{"formula": "SiGe2C", "sg": "P3m1", "xc": "LDA", "atomic volume [Å³ per atom]": 15.5}
{"formula": "YAl3B2N6", "sg": "Cm", "xc": "r2SCAN", "atomic volume [Å³ per atom]": 10.7}
{"formula": "Sr2NBr", "sg": "R-3m", "xc": "PBE+D3(BJ)", "atomic volume [Å³ per atom]": 24.2, "measured": "volume 24.37 Å³/atom (diffraction)"}
{"formula": "GeSi3O8", "sg": "Immm", "case": "+1.5% biaxial strain in the (001) plane", "xc": "PBE", "atomic volume [Å³ per atom]": 8.8}
{"formula": "LiYAgP2", "sg": "Pmmm", "xc": "vdW-DF-cx", "atomic volume [Å³ per atom]": 17.2}
{"formula": "Sc2InGaN4", "sg": "P21/m", "xc": "PET-OMat-S (machine-learned potential)", "atomic volume [Å³ per atom]": 11.5}
{"formula": "NaHfAl4", "sg": "Pm", "xc": "PBEsol", "atomic volume [Å³ per atom]": 18.7}
{"formula": "FePt2Pd", "sg": "Pmmm", "xc": "EAM (force field)", "atomic volume [Å³ per atom]": 13.8}